Calculated properties

According to RPBE, Re substituting for Mo in a sheet of MoS2 (1 in 12) has a theoretical largest energy gap near the Fermi level of 1.416 eV and a theoretical occupied-unoccupied gap of 0.000 eV.
As measured, CdSnO3 (Pnma) has a band gap of 3.0 eV (powder). At the PBE0 level, CdSnO3 (cadmium metastannate) [#155] shows a theoretical largest energy gap near the Fermi level of 2.867 eV and a theoretical occupied-unoccupied gap of 2.867 eV.
According to PBE+D3(BJ), a neutral S-on-W antisite (next to 6 Se) in W2SSe3 [P3m1] (24-atom cell) has a theoretical largest energy gap near the Fermi level of 0.225 eV and a theoretical occupied-unoccupied gap of 0.000 eV.
According to r2SCAN+rVV10, Cl at the Br position in Te6O11Br2 [#63] (1 of 4 replaced) has a theoretical largest energy gap near the Fermi level of 3.162 eV and a theoretical occupied-unoccupied gap of 3.162 eV.
At the HSEsol level, a neutral S self-interstitial in ordered MoS0.75Se1.25 [#156] (36 atoms/cell) shows a theoretical largest energy gap near the Fermi level of 0.230 eV and a theoretical occupied-unoccupied gap of 0.230 eV.
At the PBE level, ordered K0.5Rb1.5SeBr3Cl3 [#160] shows a theoretical largest energy gap near the Fermi level of 1.868 eV and a theoretical occupied-unoccupied gap of 1.868 eV.
According to r2SCAN, substitutional Sb in a sheet of P (elemental phosphorus) (in-plane strain εxx = εyy = +0.8%, 6.25% Sb) has a theoretical largest energy gap near the Fermi level of 1.060 eV and a theoretical occupied-unoccupied gap of 1.060 eV.
At the PBEsol level, Pt at the Pd position in PdF4 (palladium(IV) fluoride) [#109] (1 of 6 replaced) shows a theoretical largest energy gap near the Fermi level of 0.639 eV and a theoretical occupied-unoccupied gap of 0.639 eV.
In experiments on undoped Sb2SeTe2 (alloy, R-3m), the band gap is 0.24 eV (300 K, infrared transmission). According to PBE0@PBE, the neutral Se vacancy (3-fold site) in Sb2SeTe2 [#1] (30 atoms/cell) has a theoretical largest energy gap near the Fermi level of 0.941 eV and a theoretical occupied-unoccupied gap of 0.941 eV.
According to PBEsol, InAl2P3 [P3m1] has a theoretical largest energy gap near the Fermi level of 1.171 eV and a theoretical occupied-unoccupied gap of 1.171 eV.
According to GFN1-xTB (tight binding), B substituting for Si (site 1 of 3) in GeSi9 [I-4] (1 in 27) has a theoretical largest energy gap near the Fermi level of 0.450 eV and a theoretical occupied-unoccupied gap of 0.000 eV.
At the mBJ level, Ga at the Ge position in ordered Ge0.125Si0.875 [#215] (doped with 25% gallium) shows a theoretical largest energy gap near the Fermi level of 1.052 eV and a theoretical occupied-unoccupied gap of 0.000 eV.
According to mBJ, ordered Cd0.5Zn0.5Te [#160] has a theoretical largest energy gap near the Fermi level of 1.865 eV and a theoretical occupied-unoccupied gap of 1.865 eV.
At the PBE0 level, the neutral As vacancy (site 2 of 2) in ordered AlP0.4As0.6 [#44] (30 atoms/cell) (remark: doubtful) shows a theoretical largest energy gap near the Fermi level of 1.154 eV and a net magnetic moment of the simulation cell (spin only) of 1 Bohr magnetons.
According to HSE06, the neutral Ti vacancy (site 1 of 3) in barium strontium titanium oxide (Ba2SrTi3O9) [#99] (30 atoms/cell) has a theoretical largest energy gap near the Fermi level of 1.020 eV, a theoretical occupied-unoccupied gap of 0.000 eV, a net magnetic moment of the simulation cell (spin only) of 4 Bohr magnetons and a maximum local spin moment of 0.638 Bohr magnetons.
At the PBEsol level, Se at the S position in MgIn2S4 (magnesium thioindate) [#141] (1 of 16 replaced) shows a theoretical largest energy gap near the Fermi level of 1.548 eV and a theoretical occupied-unoccupied gap of 1.548 eV.